Calculated properties

1. Sb4SeS in P3m1: LDA (VWN) computed band-gap energy 0.00 eV
2. In3PAs2 in No. 156: rSCAN computed band-gap energy 0.30 eV [lab value: In3PAs2 (alloy, F-43m): band gap 0.7 eV (0 K, transmission edge and photoluminescence)]
3. LiFe6SnGe3 (lithium iron tin germanide) in No. 160, -1.6% biaxial strain in the (0001) plane: GGA-PBE computed band-gap energy 0.00 eV
4. SrPbRu2O6 in I-42m, -2% biaxial strain in the (110) plane: GGA-PBEsol computed band-gap energy 0.00 eV
5. Hf2Ti3NbN6 (hafnium titanium niobium nitride) in No. 12, +2% biaxial strain in the (001) plane, other dimensions held: GGA-PBEsol computed band-gap energy 0.00 eV
6. CaSn2ZnSe4 (calcium tin zinc selenide) in No. 99, at 2 GPa: optB88-vdW computed band-gap energy 0.00 eV
7. GaAlN2 in P3m1, -3.6% biaxial strain in the (0001) plane: HSE06@PBE computed band-gap energy 3.94 eV
8. B4 zinc oxide: HSE06@PBE computed band-gap energy 2.51 eV [lab value: band gap 3.2 eV (bulk)]